Calculated properties

Q: What does PBE+D3 give for MgFe2O4 in Imma (remark: D3 may have made this false)?
A: The bulk modulus B is 162 GPa.
Experimentally, MgFe2O4 (alloy, Fd-3m) has a bulk modulus of 176.3 GPa (ultrasonics at 300 MPa).

Task: estimate the SCAN result for YAG (Y3Al5O12).
Answer: bulk modulus B 189 GPa
Measurements on Y3Al5O12 (Ia-3d) find a bulk modulus of 185 GPa (garnet, single crystal).

Q: What does DFT-LDA give for sanmartinite (ZnWO4)?
A: The bulk modulus B is 178 GPa.
Experiment gives it a bulk modulus of 153 GPa (ultrasonic velocities).

Task: estimate the DFT (PBE) result for Ti2AlN in P63/mmc.
Answer: bulk modulus B 156 GPa
When it is measured, the bulk modulus is 176.3 GPa (ultrasonic pulse echo).

Task: estimate the PBE+U result for PbCrO4 in P21/c.
Answer: bulk modulus B 28 GPa
In the lab, it shows a bulk modulus of 57 GPa (powder, 295 K, X-ray diffraction in a diamond cell).

Task: estimate the MS2 result for rock-salt AgBr in Fm-3m.
Answer: bulk modulus B 45 GPa
Experiment gives it a bulk modulus of 40.5 GPa (rock salt, single crystal, 300 K, adiabatic, from single-crystal elastic constants, ultrasonic pulse).

Q: What does B3LYP, Reuss's bound, as under hydrostatic pressure give for calcite-type CdCO3?
A: The bulk modulus B is 90 GPa.
In the lab, it shows a bulk modulus of 97 GPa.

Q: What does PBE+D3 give for rhombohedral BiFeO3 in R3c?
A: The bulk modulus B is 109 GPa.
In experiments on BiFeO3 (R3c), the bulk modulus is 100 GPa (powder, synchrotron XRD in a diamond anvil cell at room temperature).

Task: estimate the AFQMC, under hydrostatic pressure result for matlockite-type BaClF in P4/nmm (using the r²SCAN-relaxed structure) (remark: in a supercell of 6 atoms, carried to the infinite crystal by the RPA).
Answer: bulk modulus B 52 GPa
As measured, BaClF (P4/nmm) has a bulk modulus of 62 GPa.

Task: estimate the MS2 result for KPb2Cl5 in P21/c (remark: it relaxed far from the starting structure).
Answer: bulk modulus B 24 GPa

Q: What does DFT (PBE) give for monazite CePO4?
A: The bulk modulus B is 103 GPa.
In the lab, it shows a bulk modulus of 121 GPa (polycrystal).

Q: What does optB86b-vdW give for ZrSiS in P4/nmm?
A: The bulk modulus B is 135 GPa.
Experiment gives it a bulk modulus of 141 GPa (tetragonal PbFCl-type, high-pressure synchrotron XRD).

Q: What does BEEF-vdW give for orthorhombic CaSnO3?
A: The bulk modulus B is 138 GPa.
When it is measured, the bulk modulus is 163 GPa.

Q: What does MS2 give for Re2C in P6_3/mmc?
A: The bulk modulus B is 435 GPa.
Measurements on it find a bulk modulus of 405 GPa (powder XRD under compression).

Q: What does RPBE give for Tb3Fe5O12 in Ia-3d?
A: The bulk modulus B is 134 GPa.

Task: estimate the PET-OMat, Reuss's bound at 300 K, on a structure that the potential relaxed and DFT didn't result for LuNi2B2C in I4/mmm.
Answer: bulk modulus B 163 GPa

Q: What does r2SCAN+D3 give for hcp Gd?
A: The bulk modulus B is 39 GPa.
As measured, it has a bulk modulus of 37.8 GPa (298 K, adiabatic).

Task: estimate the DFT (PBE) result for wolframite-type MnWO4.
Answer: bulk modulus B 119 GPa
When MnWO4 (P2/c) is measured, the bulk modulus is 131 GPa (single crystal, high-pressure single-crystal diffraction of Macavei and Schulz).

Q: What does rVV10 give for cubic BaTiO3?
A: The bulk modulus B is 166 GPa.
As measured, it has a bulk modulus of 200 GPa (cubic perovskite).

Task: estimate the r2SCAN+D3 result for chalcopyrite CuGaTe2 in I-42d.
Answer: bulk modulus B 58 GPa
As measured, it has a bulk modulus of 51.5 GPa (from speeds of sound).

Task: estimate the r2SCAN+rVV10, Reuss's bound at 300 K result for wurtzite CdSe in P6_3mc.
Answer: bulk modulus B 53 GPa
In the lab, CdSe (P63mc) shows a bulk modulus of 55 GPa.

Task: estimate the BLYP result for rock-salt SrO in Fm-3m.
Answer: bulk modulus B 81 GPa
Measurements on it find a bulk modulus of 91 GPa (NaCl type, mean cation polyhedral modulus, equals crystal's by symmetry).

Task: estimate the rVV10 result for kalininite (ZnCr2S4).
Answer: bulk modulus B 88 GPa
Experiment gives it a bulk modulus of 96 GPa (300 K, synchrotron powder XRD in a diamond anvil cell with helium).

Task: estimate the revTPSS result for rock-salt NbN.
Answer: bulk modulus B 324 GPa
As measured, NbN (Fm-3m) has a bulk modulus of 319 GPa (on a polycrystal).